DFT results

According to vdW-DF2, MgYCuP2 (P3m1) has a volume of 20.3 Å³ per atom.

At the HSE06 level, BaAlSnH (P3m1) shows a volume of 24.3 Å³ per atom.

At the SCAN+rVV10 level, YCu3As2 (P-3m1) shows an energy of formation of -0.57 eV per atom.

According to PBEsol+DMFT, V2FeRu (P4/mmm) (1 + 1 superlattice) has a largest lasting moment of a d shell in the paramagnet of 1.135 μB, a largest instantaneous moment of a d shell of 1.990 μB and a mass enhancement of the quasiparticles of 2.083.

At the PBEsol level, CdHgC2N4 (R-3m) (2 + 2 superlattice) shows a hole mass (harmonic mean over directions) of 1.004 m_e.

At the rSCAN level, 3R-NbSe2 (remark: doubtful: it includes the strain energy of another functional's geometry) shows an energy of formation of -0.99 eV per atom.

At the LDA level, NpGa2 (P6/mmm) shows a computed band gap of 0.00 eV.

At the MACE-MPA-0 (machine-learned potential) level, Y2Ir2AlGa2 (Cm) shows an energy of formation of -0.81 eV per atom.

In the lab, AuSn4 (phase not stated) shows a formation enthalpy of -9.25 kcal/mol (298.15 K). At the AM05 level, η-AuSn4 (Ccce) (remark: doubtful: it includes the strain energy of another functional's geometry) shows an energy of formation of -0.09 eV per atom.

As measured, ScPO4 (I41/amd) has a volume of 10.50 Å³/atom (diffraction). According to PBEsol, pretulite (ScPO4) has a volume of 10.5 Å³ per atom.

At the HSE06 level, NaSrSb (F-43m) shows a computed band gap of 2.18 eV.

According to PBEsol, CeAuSbBi (Pmm2) has a volume of 24.8 Å³ per atom.